Simulation summary

tetragonal YbN2H4 (I4_1/amd, No. 141) by DFT-r2SCAN -> V/N 10 Å³/atom [expt.: volume 10.04 Å³/atom (293 K, diffraction)]
YZrF7 (P21), electrons by HSE06 with spin–orbit coupling -> thermopower at 600 K for a doping level of 1e+18 cm⁻³ -752 uV/K, thermopower at 600 K for a doping level of 1e+19 cm⁻³ -554 uV/K, thermopower at 600 K for a doping level of 1e+20 cm⁻³ -356 uV/K, thermopower at 600 K for a doping level of 1e+21 cm⁻³ -162 uV/K
triclinic AgOF (P-1, No. 2) by DFT-r2SCAN (remark: without LO-TO splitting) -> top zone-centre optical mode 1410 cm-1
orthorhombic SnSr2O4 (Cmce, No. 64) by DFT-r2SCAN (remark: has imaginary modes) -> lowest phonon frequency ω_min (imaginary shown as negative) -53 cm-1, phonon cut-off frequency ν_max 767 cm-1
rhombohedral IrLaBa3O6 (R-3c, No. 167), for T = 600 K by DFT-r2SCAN -> grain-interior phonon thermal conductivity parallel to a at 100 nm grain size 1.6 W/m-K, intragranular κ_lat along the b axis (grain size 100 nm) 1.6 W/m-K, intragrain lattice thermal conductivity along c for a grain size of 100 nm 2.4 W/m-K
triclinic AlGaZnTeSe3 (P1, No. 1), for T = 300 K by r2SCAN+rVV10 -> cutoff frequency for 50% of the phonon heat transport 39 cm-1, cutoff frequency for 90% of the phonon heat transport 75 cm-1
monoclinic Sc3S4 (C2/m, No. 12) by DFT-r2SCAN -> maximum phonon energy 44 meV
tetragonal Ga3CuP2Se2 (P-4m2, No. 115), XPS P 2p signal, reference: CoP, in space group 62 by DFT-r2SCAN -> VBM-referenced binding energy (BE) 128.81 eV, core-level ΔEb -0.69 eV, initial-state contribution to the binding energy shift -1.14 eV, core-level shift due to final-state effects 0.46 eV